Calculated properties

formula; space group; experimental value; theory; G-modulus [GPa]; Young's modulus [GPa]
K2Si4O9; P6_3/m, no. 176; K2Si4O9 (amorphous): shear modulus 19.35 GPa, Young's modulus 48 GPa; r²SCAN; 65; 160
ScMnSi2; Pbam, no. 55; -; r²SCAN; 95; 220
SrNi4O8; R-3m, no. 166; -; r²SCAN+U; 52.7; 135
CuAl2AsSe2; I-4m2, no. 119; -; r²SCAN+rVV10; 34; 89
LiCaH3; R-3c; -; r²SCAN; 42; 91
β-NaFeO2-type MgSiN2; -; shear modulus 113 GPa (powder), Young's modulus 281 GPa (ceramic); r²SCAN; 114; 284
K5SnAs3; P2_1/c, no. 14; -; r²SCAN+rVV10; 10; 27
Tm2S3; Ia-3; -; r²SCAN; 31; 82
LiAlSe2; Pna2_1, no. 33; -; r²SCAN; 20; 51
NbRh5; Cmmm, no. 65; -; r²SCAN; 147; 374
Ba3As14; P21/c; -; r²SCAN; 12; 29
RbBeAs; P63/mmc; -; r²SCAN+rVV10; 33; 78
Pd3Si; Pnma; -; r²SCAN; 48; 132
NiSiO3; C2/c, no. 15; -; r²SCAN+U; 61; 157
beta-Ca3N2; -; -; r²SCAN; 41; 105
Ta2VC2; R-3m, no. 166; -; r²SCAN; 172; 427
Mn2Co5SiB2; P4/mbm, no. 127; -; r²SCAN; 132; 334
Ca3SiBr2; Immm; -; r²SCAN; 19; 46
γ-ZrNiH3; -; -; r²SCAN; 74; 192
Ni3B; Pnma, no. 62; -; r²SCAN; 90; 241
HfNi4As2; P4_2/mnm, no. 136; -; r²SCAN; 65; 175
AgAuO2; P2_1/c, no. 14; -; r²SCAN; 21; 58
MgB2C2; Pnnm, no. 58; -; r²SCAN; 127; 296
AgFe2GaTe4; I-42m, no. 121; -; r²SCAN+rVV10; 15; 42
Hf3Pt4Sb4; P-43m, no. 215; -; r²SCAN; 52; 137
Th3As4; I-43d; -; r²SCAN; 55; 140
V4GaSnC2; P-6m2, no. 187; -; r²SCAN; 106; 261
TaAsTe; Immm, no. 71; -; r²SCAN+rVV10; 62; 156
Ba2NbO4; I4/mmm, no. 139; -; r²SCAN; 55; 143
Hf3Te4; P6_3/m, no. 176; -; r²SCAN; 31; 79
Cu2Ga2Te3S; C2, no. 5; -; r²SCAN+rVV10; 30; 79
Suzuki-type Li6MgBr8; -; -; r²SCAN+rVV10; 18; 44